Ge4SeTe3 [Pm], at 2 GPa | PET-MAD-S 1.6 (machine-learned potential) | volume 25.5 Å³/atom
Ba$_{2}$SrLu$_{4}$O$_{9}$ (barium strontium lutetium oxide) [R32], 5 GPa | PET-OMat-S (machine-learned potential) | volume 15.4 Å³/atom
Rb$_{4}$HfS$_{4}$ (rubidium hafnium sulfide) [I$\bar{4}$2m], 1 GPa | LDA | volume 35.1 Å³/atom
Ca$_{3}$La$_{3}$As$_{2}$PS$_{3}$ [Cm] | r2SCAN+D3(BJ) | volume 26.1 Å³/atom
intermetallic Ca$_{2}$Zn$_{4}$AlSn$_{3}$ [C222] | PET-OMat-S (machine-learned potential) | volume 22.8 Å³/atom
Y$_{2}$CoCuO$_{6}$ (yttrium cobalt copper oxide) [R$\bar{3}$] | r2SCAN | volume 10.5 Å³/atom
intermetallic MoPtGa [Cmmm], +1% uniaxial deformation along [100] | PBEsol | volume 15.0 Å³/atom
intermetallic DyGdNi$_{2}$ [Pm] | PBE+U | volume 20.2 Å³/atom
intermetallic CaAuIn [Pnma] | PBEsol | volume 23.3 Å³/atom; vs measured: volume 23.72 Å³/atom (diffraction)
Mg$_{2}$SiS$_{4}$ [P$\bar{3}$m1], -1% uniaxial deformation along [11$\bar{2}$0] | r2SCAN | volume 19.8 Å³/atom
Y$_{2}$ScInN$_{4}$ (yttrium scandium indium nitride) [Pmm2] | PBEsol | volume 13.1 Å³/atom
ZrNbSi$_{2}$P$_{2}$ [P4mm] | PET-OMAD-S (machine-learned potential) | volume 15.7 Å³/atom